Computed values

At the optB88-vdW level, Ir2 Ta1 W1 (P4/mmm, tetragonal) shows a formation energy of -0.45 eV per atom.
Measurements on InAs (wurtzite, P63mc) find a band gap of 0.44 eV (nanostructure, 300 K, polarized photocurrent spectroscopy). At the DFT-HSE06 level, wurtzite InAs (P63mc) shows a computed smallest direct gap of 0.541 eV.
At the PBE+D3(BJ) level, SbSe3 (P4/mmm) shows a formation energy of 0.10 eV per atom.
According to PET-OMat-S (machine-learned potential), TlGaAl2Sb4 (P-4m2) has a shear modulus (Hill average) of 22.65 GPa, a Young's modulus (Hill average) of 57.46 GPa, an elastic constant C11 of 75.08 GPa, an elastic constant C12 of 17.05 GPa, an elastic constant C13 of 31.78 GPa and an elastic constant C33 of 61.00 GPa.
According to DFT (LDA), F1 Nb1 P1 (Cmmm, orthorhombic) (remark: doubtful: it includes the strain energy of another functional's geometry) has a formation energy of -1.30 eV per atom.
According to DFT-PBE, Al1 Ga1 N1 Sb1 (Pm, monoclinic) has a mean distance from the N site to its 4 nearest neighbours of 2.006 Å.
At the PET-OMAD-S+D3(BJ) (machine-learned potential) level, antifluorite lithium sulfide (Fm-3m, cubic) shows a longitudinal speed of sound in a polycrystal of 7.219 km/s, a transverse speed of sound in a polycrystal of 4.518 km/s and an elastic Debye temperature of 612.5 K.
At the DFT-PBE level, Ta2FeNiS2 (Pm) shows a volume of 14.9 Å³ per atom.
According to DFT-r2SCAN, Hg1 Pb2 Sn2 Te5 (P4mm, tetragonal) (+2% biaxial strain parallel to (001)) (remark: doubtful: the k-mesh, or the interpolation on it, may be too coarse) has a density of states within about 0.2 eV of the Fermi level of 0.315 states/eV per atom, an energy relative to the unstrained cell of 8.242 meV/atom and a mean in-plane stress, positive in tension of 1.988 GPa.
According to DFT (LDA), YGa2N3 (P-3m1) has an elastic constant C33 of 417.6 GPa, an elastic constant C44 of 90.71 GPa, a Poisson's ratio (Hill average) of 0.305, a longitudinal speed of sound in a polycrystal of 6.913 km/s, a transverse speed of sound in a polycrystal of 3.659 km/s and an elastic Debye temperature of 551.8 K.
At the r²SCAN+D3(BJ) level, Mo3 Re1 S8 (P-6m2, hexagonal) (P = 1.5 GPa) shows a density of states within about 0.4 eV of the Fermi level of 0.248 states/eV per atom.
Experiment gives unstrained VCl2 (P-3m1) a density of 3.09 g/cm³ (293 K). According to PBE+D3(BJ), VCl2 (vanadium(II) chloride) (C2/m, monoclinic) (+0.75% biaxial strain parallel to (001)) has a lattice constant a of 5.873 Å, a lattice constant b of 3.609 Å, a lattice constant c of 5.759 Å, a density of 3.317 g/cm³, a mean distance to the nearest neighbour of 2.452 Å and a shortest distance from V to its first shell of neighbours of 2.452 Å.